Task: estimate the hybrid DFT (HSE06) result for monoclinic Sn$_3$Pb$_2$ZnTe$_5$Se (No. 8).
Answer: calculated band-gap energy 0.82 eV

Task: estimate the PET-OMat-S (machine-learned potential) result for tetragonal Al$_5$Mn$_2$Sc (No. 139) (+0.8% biaxial strain in the (001) plane).
Answer: strain-induced change in total energy 1.211 meV/atom and mean in-plane normal stress in the tension-positive convention 1.750 GPa

Task: estimate the DFT-PBEsol result for tetragonal Mn$_4$CrNb$_5$ (No. 123).
Answer: calculated band-gap energy 0.00 eV

Task: estimate the DFT (r2SCAN) result for tetragonal Ag$_2$Au$_5$Mg (No. 139) (+1.5% biaxial strain in the (100) plane, other dimensions held).
Answer: density of states N(E) averaged over approximately E$_F$ ± 0.2 eV 0.278 states/eV per atom, strain-induced change in total energy 6.043 meV/atom and mean in-plane normal stress in the tension-positive convention 3.656 GPa

Task: estimate the DFT-PBEsol result for tetragonal CoCuLuP$_2$ (No. 119) (on the lattice of LaCuCoP2).
Answer: 589 nm reflectivity 42.57 %, real refractive index (589 nm) 2.851, imaginary part of the refractive index at 589 nm 2.242, real refractive index (193 nm) 1.940 and imaginary part of the refractive index at 193 nm 2.323

Task: estimate the LDA (VWN) result for WNi7 (Fm-3m) (+1.6% uniaxial strain along [111]) (remark: doubtful).
Answer: largest atomic spin magnetic moment 0.000 Bohr magnetons

Task: estimate the DFT (r2SCAN) result for tetragonal TiCu$_2$AgSe$_4$ (No. 121).
Answer: formation energy from the elements -0.53 eV per atom

Q: What does DFT-PBEsol give for tetragonal TiCaN$_2$ (No. 122) (remark: doubtful: the cell is unstable against strain in DFT)?
A: The elastic stiffness constant C$_{11}$ is 254.9 GPa, the elastic stiffness constant C$_{12}$ is 77.66 GPa, the elastic stiffness constant C$_{13}$ is 97.62 GPa, the elastic stiffness constant C$_{33}$ is 81.53 GPa and the elastic stiffness constant C$_{44}$ is 63.23 GPa.

Task: estimate the DFT (r2SCAN) result for cubic HfSiO$_4$ (No. 216).
Answer: lattice parameter a 8.197 Å, ρ 3.263 g/cm³, ⟨d$_{NN}$⟩ 1.671 Å, minimum first-shell distance around Hf 1.931 Å and largest Hf–ligand distance in the first coordination shell 1.931 Å
Experiment gives HfSiO4 (phase not stated) a density of 6.97 g/cm³.

Task: estimate the rVV10 result for triclinic C$_8$H$_7$ClO$_2$Ru (No. 2) (remark: doubtful: the cell isn't fully relaxed).
Answer: calculated minimum vertical band gap 2.495 eV

Task: estimate the rev-vdW-DF2 result for SnTe2 (P-3m1).
Answer: formation energy from the elements -0.14 eV per atom

Task: estimate the DFT (r2SCAN) result for rhombohedral GaPd$_2$Ba (No. 166).
Answer: density of states N(E) averaged over approximately E$_F$ ± 0.2 eV 0.457 states/eV per atom and avg. Fermi velocity v$_F$ 5.409 10⁵ m/s

Q: What does TASK give for orthorhombic ReTaTe$_4$ (No. 38)?
A: The calculated band-gap energy is 0.00 eV.

Q: What does SG4 give for monoclinic CaH$_4$O$_2$Br$_2$ (No. 12)?
A: The average electron effective mass is 0.44 mₑ.

Task: estimate the BLYP result for tetragonal CuCaO$_2$ (No. 123) (+5.4% shear strain between [001] and [100]).
Answer: density of states N(E) averaged over approximately E$_F$ ± 0.2 eV 0.191 states/eV per atom, avg. Fermi velocity v$_F$ 6.374 10⁵ m/s, strain-induced change in total energy 3.797 meV/atom and σ$_{shear}$ 1.797 GPa

Q: What does DFT (r2SCAN) give for rhombohedral Mo$_2$VTiO$_6$ (No. 146) (+1% uniaxial strain along [0001]) (remark: doubtful)?
A: The total magnetic moment per atom is 0.31 μB per atom.

Task: estimate the hybrid DFT (HSE06) result for Sr3V2O8 (R-3m) (-1% biaxial strain in the (10-10) plane).
Answer: lattice parameter a 5.670 Å, length of lattice vector c 19.86 Å, ρ 4.484 g/cm³, ⟨d$_{NN}$⟩ 1.871 Å, minimum first-shell distance around O 1.677 Å and largest O–ligand distance in the first coordination shell 1.711 Å
Experiment gives unstrained Sr3V2O8 (R-3m) a = 5.621, c = 20.1 Å (diffraction).

Q: What does r2SCAN+D3(BJ)-ATM give for rhombohedral GaAlAg$_2$O$_4$ (No. 166)?
A: The cell volume per atom is 11.4 A^3/atom.

Q: What does hybrid DFT (HSE06) give for orthorhombic WAs (No. 62) (on the lattice of WP)?
A: The B$_0$ is 352 GPa.

Q: What does DFT-PBEsol give for cubic YMg (No. 221) (on the lattice of MgLa)?
A: The density of states N(E) averaged over approximately E$_F$ ± 0.2 eV is 1.345 states/eV per atom, the avg. Fermi velocity v$_F$ is 2.906 10⁵ m/s, the Voigt–Reuss–Hill shear modulus is 18.68 GPa, the Young's modulus (Voigt–Reuss–Hill average) is 46.01 GPa, the elastic stiffness constant C$_{11}$ is 38.99 GPa and the elastic stiffness constant C$_{12}$ is 23.29 GPa.
In experiments on unstrained YMg (Pm-3m), the shear modulus is 26.8 GPa (Voigt average from measured stiffnesses), the C11 is 53.3 GPa and the C12 is 36.4 GPa.

Q: What does PET-OMat-S (machine-learned potential) give for rhombohedral Zn$_4$CdLi$_3$Pd$_4$Ba$_4$ (No. 160)?
A: The B$_0$ is 35 GPa.

Q: What does DFT (r2SCAN) give for triclinic Zn$_3$STe$_2$ (No. 1)?
A: The cell volume per atom is 23.1 A^3/atom.

Task: estimate the DFT (r2SCAN) result for rhombohedral Sc$_2$MgSiO$_6$ (No. 148).
Answer: elastic stiffness constant C$_{33}$ 267.4 GPa, elastic stiffness constant C$_{44}$ 85.06 GPa, ν$_{VRH}$ 0.242, v$_L$ (polycrystal) 8.479 km/s, speed of sound (shear waves, polycrystal) 4.944 km/s and Debye temperature derived from elastic moduli 762.0 K

Task: estimate the DFT (r2SCAN) result for trigonal Rh$_8$HfZn$_3$ (No. 156).
Answer: calculated band-gap energy 0.00 eV